Compound & Symmetry & Method & Enthalpy of formation [eV per atom] & observed \\
\hline
Sc2MgC & P4/nmm & r2SCAN & -0.35 & - \\
Rb32AcTi7O31F & P1 & r2SCAN & -2.20 & - \\
Rb$_{2}$SiO$_{3}$ & Cmcm, #63 & r2SCAN & -2.47 & Rb2SiO3 (phase not stated): formation enthalpy = -352.8 kcal/mol (single crystal, 298 K) \\
TiSiP$_{2}$TeO$_{12}$ & P$\bar{1}$, #2 & r2SCAN+U+rVV10 & -2.34 & - \\
Tl2YSb4O12Cl & R-3 & r2SCAN+rVV10 & -1.82 & - \\
Hf$_{2}$Zr$_{4}$Pb$_{2}$SnC$_{4}$ & P$\bar{6}$m2, #187 & PBEsol & -0.79 & - \\
LaC9 & P-62m & r2SCAN+rVV10 & -0.08 & - \\
Ru$_{2}$ZrAl & Fm$\bar{3}$m, #225 & r2SCAN & -0.74 & - \\
Ag$_{2}$MoO$_{4}$ & Fd$\bar{3}$m, #227 & HSEsol & -1.17 & formation enthalpy = -1.245 eV per atom \\
BaIr$_{4}$Al$_{4}$ & P4/mmm, #123 & r2SCAN+rVV10 & -0.87 & - \\
CuSc4Ta7O24 & P2 & HSE06 & -3.08 & - \\
HgSb2O6 & P-31m & r2SCAN+rVV10 & -1.33 & - \\